First-principles data

crystal; symmetry; case; functional; remark; result; measured
V2MgB6; R-3m; spin-orbit: if heavy; DFT-r2SCAN; -; resistivity at 300 K of a square wire 8 nm wide in r2SCAN, with any correction for spin-orbit coupling 50.0 μΩ cm; -
Y4C2F; Imma; -; phonons alone in r2SCAN, at 300 K; -; "mean free path of electrons at 300 K in r2SCAN, with any correction for spin-orbit coupling 5.0 nm; phonon-limited resistivity at 300 K 50.20 μΩ cm"; -
wurtzite ZnO; P63mc; temperature: 300, grain: 20; DFT-r2SCAN; -; lattice thermal conductivity along c at 300 K by the Boltzmann equation in r2SCAN 52.92 W/(m K); thermal conductivity 54 W/(m K) (single crystal, along c, 300 K)
Nb19Ge5; P-3; (01-11) slab; DFT-r2SCAN; -; surface energy 2.23 J/m²; -
GaBa3N3HF; Cc; -; r2SCAN with the gap of HSE06, with independent particles; -; "film's extinction coefficient k at 193 nm 1.04; film's refractive index n at 193 nm 2.12"; -
Ta2GeSi3; P4mm; -; DFT-r2SCAN; -; net moment 0.00 μB per atom; -
Ta2Ca2O6F; Fd-3m; -; DFT-PBEsol; -; bulk modulus 152 GPa; -
BiLiS2; I41/amd; -; DFT-r2SCAN; -; bulk modulus 53 GPa; -
Hf2YRbO6; C2/m; -; r2SCAN0, of the electrons alone, at long wavelengths; -; "refractive index 1.768; birefringence 0.167"; -
As2Se3; R-3m; -; HSE06+D3; -; volume 21.6 Å³ per atom; As2Se3 (P21/c): volume 25.93 Å³/atom (diffraction)
Cs2Se6O12(SeO4); P3; -; DFT-r2SCAN; -; net moment 0.00 μB per atom; -
PdH; Pbam; -; DFT-r2SCAN; -; energy of formation -0.08 eV per atom; -
monoclinic HfO2; P21/c; -; PBE0; -; "electronic permittivity 4.25; lowest optical vibration at Γ 112 cm⁻¹; highest vibration at Γ, with the longitudinal shift 810 cm⁻¹"; HfO2 (phase not stated): electronic permittivity 4 (refractive index squared)
SnZrO3; R-3; -; DFT-r2SCAN; -; net moment 0.00 μB per atom; -
PoO2; Fm-3m; -; DFT-r2SCAN; -; volume 13.5 Å³ per atom; volume 15.33 Å³/atom (diffraction)
Mg2SiSe4; I-4; -; DFT-r2SCAN; -; electronic permittivity by r2SCAN 5.07; -
YGeSbTe4; Pnma; temperature: 900, bands: hse06, carriers: holes, doping: 19; strained cells' stresses (r2SCAN); -; longitudinal modulus, as AMSET was given it 41 GPa; -
HoNaF4; C2; -; DFT-r2SCAN; -; "density 5.63 g/cm³; energy above competing phases 37 meV/atom"; -
ReHfK2O6; P-6m2; (10-11) slab; r2SCAN+rVV10; may be polar; surface energy 0.87 J/m²; -
SiO2; I-42d; -; DFT-r2SCAN; -; volume 11.1 Å³ per atom; SiO2 (P3221): volume 12.58 Å³/atom (298 K, diffraction)
monoclinic NbTe2; C2/m; (20-1) slab; r2SCAN+rVV10; -; work function 5.04 eV; -
NiGeS; P213; temperature: 600, bands: hse06, carriers: holes, doping: 19; derived from AMSET without the carriers' screening of phonons (r2SCAN's bands fitted to HSE06's, with spin-orbit coupling), and from the phonons' Boltzmann equation (r2SCAN+rVV10); -; peak figure of merit with holes at 600 K for the lattice scaled from 300 K 0.74; -
Ga4MnZnS8; P-4; -; DFT-r2SCAN; -; energy of formation -0.90 eV per atom; -
Bi2Li3Te; P4/nmm; -; r2SCAN+rVV10; -; net moment 0.00 μB per atom; -